[r2SCAN+U] HoCdMnScO6 in P-1, #2: volume = 11.2 Å³ per atom
[r2SCAN+rVV10] NiHfTe4 in P21/m: volume = 26.4 Å³ per atom
[DFT (r2SCAN)] CoAl(B3O7)(OH) in Pna21, #33: volume = 13.2 Å³ per atom
[hybrid DFT (HSE06)] BaMn2N2 in I4/mmm: volume = 15.1 Å³ per atom
[DFT (r2SCAN)] Mo9Si in I41/a, #88: volume = 15.3 Å³ per atom
[r2SCAN+rVV10] Bi2WTe5 in P-1, #2: volume = 33.6 Å³ per atom
[r2SCAN+rVV10] H6B8O15 in Pc: volume = 6.9 Å³ per atom
[DFT (r2SCAN)] Nb3MnC in P4/nmm, #129: volume = 14.8 Å³ per atom
[DFT (r2SCAN)] Cr2Ge in P4/nmm, #129: volume = 15.1 Å³ per atom
[r2SCAN+rVV10] In2SbSe5 in P3m1, #156: volume = 27.0 Å³ per atom
[HSEsol] Cs2RbNbSe4 in P21/c, #14: volume = 37.2 Å³ per atom
[DFT (r2SCAN)] SrCdAlF7 in Pnma, #62: volume = 13.4 Å³ per atom
[DFT (r2SCAN)] Ge12Si5 in Fd-3m, #227, no spin: volume = 25.2 Å³ per atom
[DFT (r2SCAN)] AlB8 in C2/m, #12: volume = 7.9 Å³ per atom
[r2SCAN+U] Ni4Nb2O9 in Pbcn: volume = 10.6 Å³ per atom [measured: volume 10.57 Å³/atom (diffraction)]
[hybrid DFT (HSE06)] Ga4VO8 in C2/m: volume = 11.0 Å³ per atom